Simulation summary

tetragonal ErAu2 (I4/mmm) by r2SCAN0 => lattice parameter a 3.671 angstrom, cell length c 8.923 angstrom; vs measured: a = 3.665, c = 8.932 Å (CaC2 type)
tetragonal BaNd2ZnO5 (I4/mcm) by HSE06 => lattice parameter a 6.762 angstrom, cell length c 11.558 angstrom; vs measured: a = 6.763, c = 11.542 Å (300 K, neutron and synchrotron X-ray powder diffraction)
V2AlC MAX phase (P63/mmc) by r2SCAN+D3 => lattice parameter a 2.869 angstrom, cell length c 13.048 angstrom; vs measured: a = 2.913, c = 13.14 Å (H phase (Cr2AlC type))
monoclinic cadmium tetraphosphide (P2_1/c) by optB86b-vdW => lattice parameter a 5.272 angstrom, lattice constant b 5.163 angstrom, cell length c 7.662 angstrom, lattice parameter β 99.43 °; vs measured: a = 5.27, b = 5.19, c = 7.66 Å (X-ray diffraction, on the paper's own axes)